Computed values

Formula  Symmetry  System  Functional  Remark  Computed bandgap energy [eV]  expt.
VReS₃Te  P3m1  -  r2SCAN+D3(BJ)-ATM  -  0.00  -
Hf₃Te₂  I4/mmm  -  HSE12s  -  0.00  -
Li₂HgSnSeTe₃  Cm  +2.4% uniaxial strain along [010], other dimensions held  HSE06  -  1.13  -
orthorhombic ruthenium diboride  -  +1% biaxial strain in the (010) plane, other dimensions held  TPSS  -  0.00  unstrained RuB2 (Pmmn): band gap = 0 eV (a metal, no gap)
TlIrTe₂  P3̄m1  -  HSE06  -  0.00  -
Sr₂BiH₂  I4/mmm  -  HISS  -  0.00  -
HfZr₂Zn₃Al₆  C2/m  -  HSE03+SOC  -  0.00  -
RbScTe₂  R3̄m  -  HSE06  -  1.66  -
NbNi₂Zn  P4/mmm  -  LDA  -  0.00  -
orthorhombic platinum monogermanide  -  +1.5% biaxial strain in the (001) plane  r2SCAN+D3(BJ)-ATM  -  0.00  unstrained PtGe (Pnma): band gap = 0 eV (a metal, no gap)
Na₂PbI₄  Cmmm  -  WC  -  2.77  -
stannite-type Cu₂CdSnTe₄  -  -  evGW0@r2SCAN  -  0.30  -
In₃AlP₂Sb₂  Pmm2  -  PBEsol  doubtful: the gap is so narrow that the bands may be crossed or inverted  0.08  -
Sc₂GeN  P6₃/mmc  -  HSE06  -  0.00  -
RbScF₂Cl₂  P4/mmm  -  r2SCAN+D3(BJ)  -  4.88  -
CoIr3Ni  Cm  -  r2SCAN+rVV10  -  0.00  -